compound & symmetry & system & method & result & experimental value \\
\hline
PtPd5 & C2/m & - & r²SCAN & a-axis lattice constant 4.794 Å; unit-cell edge length b 8.299 Å; cell parameter along the c axis 4.786 Å & - \\
Al2 C2 Hf3 Ta1 & P3m1, trigonal & - & r²SCAN & a-axis lattice constant 3.207 Å; cell parameter along the c axis 14.26 Å & - \\
6R-TaSe$_2$ & - & germanium dopant on a selenium site (site 1 of 4), 1 in every 16 substituted & r2SCAN+D3(BJ) & a-axis lattice constant 3.465 Å; cell parameter along the c axis 37.57 Å; avg. dopant–NN distance (3 neighbors) 2.586 Å; relative change in mean atomic volume -0.830 % & - \\
AgP2BiSe6 & R-3 & - & r2SCAN+D3(BJ) & a-axis lattice constant 6.660 Å; cell parameter along the c axis 39.90 Å; crystallographic density D$_x$ 5.542 g cm⁻³; average nearest-neighbor distance 2.323 Å; mean interlayer d-spacing 6.650 Å & a = 6.652, c = 39.615 Å (293 K, diffraction) \\
Ti4BiN2S & P-6m2 & - & r²SCAN & a-axis lattice constant 3.249 Å; cell parameter along the c axis 12.02 Å; crystallographic density D$_x$ 6.956 g cm⁻³; average nearest-neighbor distance 2.280 Å; shortest nearest-neighbor distance 2.112 Å & - \\
S1 Ti1 & P$\bar{6}$m2, hexagonal & chlorine dopant on a sulfur site, 1 in every 27 substituted & r²SCAN & a-axis lattice constant 3.268 Å; cell parameter along the c axis 3.212 Å; avg. dopant–NN distance (6 neighbors) 2.524 Å; relative change in mean atomic volume 0.153 % & - \\
H2 O2 P1 Rb1 & Pnma, orthorhombic & - & HSE & a-axis lattice constant 8.159 Å; unit-cell edge length b 6.424 Å; cell parameter along the c axis 7.761 Å & a = 7.984, b = 6.368, c = 7.575 Å (298 K, diffraction, on the paper's own axes) \\
Ta15W & Pm-3m & Zr substituting for Ta (site 1 of 4), 1 in 30 & r²SCAN & a-axis lattice constant 6.608 Å; avg. dopant–NN distance (8 neighbors) 2.944 Å; relative change in mean atomic volume 0.707 % & - \\
ordered Sn$_{0.2}$Ge$_{0.8}$ & Imma, orthorhombic & - & r²SCAN & a-axis lattice constant 4.139 Å; unit-cell edge length b 4.139 Å; cell parameter along the c axis 29.40 Å & - \\
Ir7 Ru1 & Fm$\bar{3}$m, cubic & - & r²SCAN & a-axis lattice constant 7.672 Å & - \\
In2Al2PAs3 & Pmm2 & Sn substituting for In (next to 4 As), 1 in 8 & r²SCAN & a-axis lattice constant 4.134 Å; unit-cell edge length b 8.237 Å; cell parameter along the c axis 5.880 Å; avg. dopant–NN distance (4 neighbors) 2.672 Å; relative change in mean atomic volume 0.823 % & - \\
Sb3 Sn1 Te6 & - & chlorine dopant on a tellurium site (site 3 of 6) in a sheet, 1 in every 12 substituted & r²SCAN & a-axis lattice constant 4.276 Å; unit-cell edge length b 7.408 Å; height difference Δz between the highest and lowest atoms 7.467 Å; avg. dopant–NN distance (6 neighbors) 3.189 Å; relative change in area per atom -0.058 % & - \\